At the DD-r2SCANH with spin-orbit coupling level, Cs2ZrO3 [Cmcm] shows an excess of the least direct gap over the band gap by DD-r2SCANH of 0.00 eV.
According to DD-r2SCANH with spin-orbit coupling, La$_{2}$Ti$_{2}$SiO$_{9}$ [C2/m] has a calculated band gap of 5.01 eV.
According to DFT (r2SCAN), MgO (magnesium oxide) has a volume of 9.2 Å³ per atom. As measured, it has a volume of 9.34 Å³/atom (296 K, diffraction).
According to Boltzmann equation in PET-MAD, on a structure that the potential relaxed and DFT didn't, LaMoN$_{3}$ [C2/c] (temperature: 300) has a mean lattice thermal conductivity at 300 K by the Boltzmann equation in a learned potential of 2.82 W/(m K), a lattice thermal conductivity in its best direction at 300 K by the Boltzmann equation in a learned potential of 3.74 W/(m K), a lattice thermal conductivity in its worst direction at 300 K by the Boltzmann equation in a learned potential of 2.24 W/(m K), a ratio of the best direction's lattice thermal conductivity to the worst's at 300 K by the Boltzmann equation in a learned potential of 1.67, a mean lattice thermal conductivity with one isotope of each element at 300 K by the Boltzmann equation in a learned potential of 2.83 W/(m K) and a mean width of the phonons, as a share of their frequency, at 300 K by the Boltzmann equation in a learned potential of 2.43 %.